## B2PSb (P-4m2)
DFT (PBEsol) results
harmonic average of the effective mass of holes over crystal directions: 0.238 mₑ

## rock-salt rubidium fluoride, at p = 1 GPa
DFT (PBEsol) results
length of lattice vector a: 5.547 angstrom
density: 4.066 g/cm3
mean distance to the closest neighbouring atom: 2.773 angstrom
min. F–1NN distance: 2.773 angstrom
d_max from F to its first coordination shell: 2.773 angstrom
volumetric change: -3.321 %
measured: RbF (Fm-3m) at ambient pressure: a = 5.64 Å (298 K); RbF (rock salt, Fm-3m) at ambient pressure: density 3.843 g/cm³ (polycrystal)

## ZrSiC2 (P3m1)
AM05 results
remark: doubtful: it includes the strain energy of another functional's geometry
ΔHf: 0.02 eV per atom

## gallium yttrium nitride (GaYN2) (P-4m2)
HSE06@PBE results
calculated VBM–CBM gap: 1.57 eV

## Pt-Ga compound PtGa (P2_13)
PET-OMAD-S (machine-learned potential) results
polycrystalline longitudinal sound velocity: 4.112 km/s
transverse elastic wave velocity in the polycrystal: 1.896 km/s
θD^el: 259.6 K

## indium gallium nitride (In2GaN3) (P-3m1)
DFT (r2SCAN) results
frequency of the lowest Γ-point optical mode (negative values denote imaginary frequencies): 81.10 cm^-1

## Si2N2O (disilicon dinitride oxide) (Cmc2_1), +3% [010] uniaxial strain, lateral dimensions fixed
DFT (PBE) results
calculated smallest valence-to-conduction band gap at the same k-point: 4.861 eV

## tetragonal zinc fluoride
DFT (PBE) results
cell volume per atom: 12.2 Å³/atom
measured: volume 11.56 Å³/atom (diffraction)

## W-Ir-Ti compound WIr2Ti (P4/mmm)
DFT (PBEsol) results
ΔHf: -0.53 eV per atom

## ZB indium phosphide, -1.5% [001] uniaxial strain
DFT (PBEsol) results
Poisson's ratio from the Hill-averaged bulk and shear moduli: 0.296
polycrystalline longitudinal sound velocity: 4.814 km/s
transverse elastic wave velocity in the polycrystal: 2.591 km/s
θD^el: 293.6 K
measured: unstrained InP (F-43m): Poisson's ratio 0.36, longitudinal speed of sound 5.13 km/s, Debye temperature 420 K; unstrained InP (zincblende, F-43m): transverse speed of sound 3.103 km/s (300 K, one of two shear modes)

## AuCu3-type ScIn3 (Pm-3m)
DFT (PBEsol) results
cell volume per atom: 22.1 Å³/atom
measured: volume 22.18 Å³/atom (diffraction)

## CdS (cadmium sulfide) (P6_3mc)
mBJ results
calculated VBM–CBM gap: 2.69 eV
measured: CdS (hexagonal (greenockite)): band gap 2.42 eV (direct)

## wurtzite beryllium oxide (P6_3mc), at p = 12 GPa
HSE06@PBE results
calculated smallest valence-to-conduction band gap at the same k-point: 10.08 eV
measured: BeO (wurtzite, P63mc) at ambient pressure: band gap 10.6 eV

## Ru-Ir compound RuIr (P4/mmm)
DFT (PBEsol) results
density: 17.80 g/cm3
mean distance to the closest neighbouring atom: 2.681 angstrom
length of lattice vector a: 2.681 angstrom
lattice constant c: 3.804 angstrom
average distance from the Ru site to its 12 nearest neighbors: 2.684 angstrom

## PtNiAl3 (P3m1)
RPBE results
mean density of states in a window of roughly ±0.2 eV centred on EF: 0.208 states/eV per atom

## Sn2SbAs (P4/mmm)
DFT (PBEsol) results
remark: doubtful
mean density of states in a window of roughly ±0.4 eV centred on EF: 0.417 states/eV per atom
isotropic shear modulus μ (Hill approximation): 29.35 GPa
Hill Young's modulus EH: 76.60 GPa
Poisson's ratio from the Hill-averaged bulk and shear moduli: 0.305
polycrystalline longitudinal sound velocity: 3.875 km/s
transverse elastic wave velocity in the polycrystal: 2.053 km/s